Calculated properties

Task: estimate the DFT (r2SCAN) result for dhcp La (space group P6₃/mmc) (spin polarization neglected).
Answer: volume 37.3 Å³/atom
In the lab, La (P63/mmc) shows a volume of 37.42 Å³/atom (diffraction).

Q: What does DFT (r2SCAN) give for a (100)-oriented surface of NaPd₃B (space group Pm3̄m)?
A: The E_vac − EF is 3.13 eV.

Q: What does r²SCAN+rVV10 give for a (102)-oriented surface of Zn₂SiSe₄ (space group I4̄)?
A: The surface energy per unit area is 0.69 J/m^2.

Task: estimate the DFT (r2SCAN) result for the (101) surface of LaCdO (space group P4/nmm).
Answer: E_vac − EF 2.57 eV

Q: What does r²SCAN+rVV10 give for CrNbSe₄S (space group P2₁/m)?
A: The barrier height for layer gliding is 3.75 meV Å⁻² and the sliding barrier ΔE_slide (larger value if there are two inequivalent gaps) is 3.75 meV Å⁻².

Task: estimate the r²SCANh result for wurtz-stannite Ag₂CdGeS₄.
Answer: calculated direct band gap 1.74 eV, theoretical density 4.78 g/cm3 and ΔE vs. competing phases -11 meV per atom
As measured, it has a density of 4.8334 g/cm³ (orthorhombic, Pmn2_1, X-ray density). As measured, Ag2CdGeS4 (Pna21) has an optical gap of 2.32 eV (at an unstated temperature, by diffuse reflectance spectroscopy).

Q: What does hybrid DFT (HSE06) give for Sc₃Ga₅O₁₂ (space group Cm)?
A: The calculated energy gap is 4.87 eV.

Q: What does DFT-PBEsol give for Hf₃GaC₂ (space group P6₃/mmc)?
A: The formation energy is -0.90 eV atom⁻¹.

Q: What does DFT (r2SCAN) give for BiAlTeO₆ (space group P312)?
A: The bulk modulus B is 156 GPa.

Q: What does RPBE give for a (011̄5)-oriented surface of Nd₂Zn₂Te (space group R3̄m)?
A: The DFT-RPBE adsorption energy E_ads of H is -0.61 eV.

Task: estimate the DFT (r2SCAN) result for Rb₂NiAuO₄ (space group Amm2).
Answer: total magnetic moment per atom 0.00 Bohr magnetons per atom

Task: estimate the PBE0 result for Sr24Ca7MnO32 (space group R3m).
Answer: theoretical density 4.67 g/cm3 and ΔE vs. competing phases 39 meV per atom

Q: What does r²SCAN+rVV10 give for SrAuSb (space group P6₃/mmc)?
A: The total magnetic moment per atom is 0.00 Bohr magnetons per atom.

Q: What does DFT (r2SCAN) give for the neutral oxygen vacancy in Sr₃LaMn₂O₈ (space group Amm2)?
A: The change in net magnetic moment per vacancy is 2 μB.

Q: What does r²SCAN+rVV10 give for rock-salt CeP (remark: the magnetic order is undecided)?
A: The maximum local magnetic moment is 0.84 μB, the μ_0M_s is 0.20 T, the absolute spin polarisation at the Fermi level is 86 % and the energy of the lowest non-ferromagnetic order relative to the ferromagnetic state is 2 meV per magnetic atom.
Experimentally, it has an ordered moment of 0.8 μB (for Ce).

Task: estimate the DFT (r2SCAN) result for ZrSiS (space group P4/nmm).
Answer: elongation of the Wulff polyhedron 1, particle flatness (Wulff model) 3.69, area fraction of the dominant facet family in the Wulff shape 63 %, mean surface energy of the equilibrium morphology 0.746 J/m^2, energy of formation for a particle 5 nanometres in size -1.222 eV atom⁻¹ and sphericity of the Wulff shape 0.70